We ran GGA-PBEsol on ZrW3Si2 (Fmm2) and found that its volume per atom is 15.3 Å³/atom.
We ran PET-OMat-S (machine-learned potential) on Nb4W2Mo3 (P-3m1, No. 164) and found that its volume per atom is 16.9 Å³/atom.
When SrPbCo4C4 (I422, No. 97) is calculated with r2SCAN+rVV10, the volume per atom is 15.5 Å³/atom.
When ferroelectric LiTaO3 is calculated with GGA-PBEsol, the volume per atom is 10.5 Å³/atom. In experiments on it, the volume is 10.56 Å³/atom (diffraction).